Computed values

| formula | space group | case | method | remark | result | measured |
|---|---|---|---|---|---|---|
| ordered Sc₀.₈In₀.₂N | Immm | +0.8% isotropic strain within the (010) plane | DFT (PBE) | - | distance from indium to the furthest atom in its first coordination sphere 2.369 Å; strain perpendicular to the (010) plane -0.537 % | - |
| PbSnSTe | R3m | -0.5% biaxial strain in the (0001) plane | DFT (PBEsol) | - | volume 28.1 Å^3/atom | - |
| ordered MgSn₀.₅Si₀.₅N₂ | I4̄ | - | DFT (PBEsol) | - | elastic stiffness constant C13 131.2 GPa; elastic stiffness constant C33 185.5 GPa; elastic stiffness constant C44 124.2 GPa; Poisson's ratio (Hill) 0.284; aggregate compressional wave velocity V_P 7.712 km s⁻¹; transverse sound velocity v_t of the polycrystalline aggregate 4.233 km s⁻¹ | - |
| Ga₂Pt₂SrTi | Imm2 | under 1 GPa pressure | PET-OMAD-S (machine-learned potential) | - | volume 18.8 Å^3/atom | - |
| ordered In₀.₇₅Ga₀.₂₅Te₀.₅Se₀.₅ | P3m1 | under uniaxial strain of -1% in the [11̄00] direction | r²SCAN+D3(BJ) | - | volume 31.2 Å^3/atom | - |
| dhcp Mg | P63/mmc | - | DFT (PBEsol) | - | volume 22.6 Å^3/atom | - |
| FeSe | P4/nmm | under uniaxial strain of +3% in the [110] direction | rev-vdW-DF2 | doubtful | N(E) within ~0.2 eV of E_F 0.724 states/eV per atom; mean Fermi velocity ⟨v_F⟩ 2.455 10⁵ m/s; elastic strain energy 6.890 meV/atom; σ (uniaxial, tension positive) 3.998 GPa | - |
| ordered K₀.₂₅Li₁.₇₅O | P4̄3m | - | PBE+D2 | - | formation energy -1.77 eV/atom | - |
| Al₅CuRu | P6̄m2 | - | DFT (PBEsol) | - | N(E) within ~0.4 eV of E_F 0.446 states/eV per atom | - |
| GaLi₂ | Cmcm | - | PET-OMat-S (machine-learned potential) | - | volume 15.5 Å^3/atom | volume = 15.83 Å³/atom (diffraction) |
| β-N₄Si₃ | - | -0.75% isotropic strain within the (0001) plane | GFN1-xTB (tight binding) | - | calculated min. direct gap 5.399 eV | unstrained N4Si3 (Fd-3m): band gap = 4.85 eV (powder, soft X-ray emission and absorption) |
| CsCl-type AgGd | - | - | DFT (PBEsol) | - | density 9.349 g/cm³; mean NN distance 3.127 Å; unit-cell parameter a 3.611 Å; average Ag-site bond length (8 nearest neighbors) 3.127 Å | a = 3.65 Å (CsCl type, 298 K) |